Computed values

NbWRh3Co3 (space group P-4m2, No. 115); SevenNet-0 (machine-learned potential); volume 13.5 Å³/atom
platinum silicide (PtSi) (space group P6_3mc, No. 186); LDA; volume 18.5 Å³/atom; vs expt.: PtSi (Pnma): volume 14.95 Å³/atom (diffraction)
Sc3GaAs4 (space group P3m1); r2SCAN; shear modulus (Hill average) 13.59 GPa; Young's modulus (Hill average) 37.90 GPa; elastic constant C11 87.49 GPa; elastic constant C12 77.93 GPa; elastic constant C13 30.81 GPa; elastic constant C33 92.20 GPa
Al4P2AsSb (space group Pmm2), +3% uniaxial strain along [001]; PBEsol; volume 23.3 Å³/atom
rock-salt LiCl (space group Fm-3m), +2% uniaxial strain along [111]; r2SCAN; energy relative to the unstrained cell 0.918 meV/atom; uniaxial stress, positive in tension 1.281 GPa
α-Si3N4 (space group P31c), +1% uniaxial strain along [1-100]; PBEsol; mean electron effective mass 0.69 m_e; vs expt.: Si3N4 (amorphous): electron mass 0.5 m_e (film, approximate value)
ordered ZnS0.5Se0.5 (space group P3m1, No. 156); PBEsol+D3(BJ); theoretical smallest direct gap 1.597 eV
TiRu (space group P4/nmm, No. 129), on the lattice of TiCu; PBEsol; lowest optical phonon at the zone centre (negative if imaginary) 120.1 cm⁻¹
ordered AlP0.5As0.5 (space group F-43m, No. 216); PET-OMAD-S (machine-learned potential); formation energy -0.49 eV/atom
Ta2Nb3TiC6 (space group Pm); r2SCAN; density of states within about 0.4 eV of the Fermi level 0.325 states/eV per atom
A-site-ordered spinel CuInCr4S8; MACE-MPA-0 (machine-learned potential); volume 18.6 Å³/atom
PbZnSeTe (space group R3m, No. 160), on the lattice of CdZnSeTe; PBE+D3(BJ) (remark: doubtful: the gap is so narrow that the bands may be crossed or inverted); theoretical smallest direct gap 1.069 eV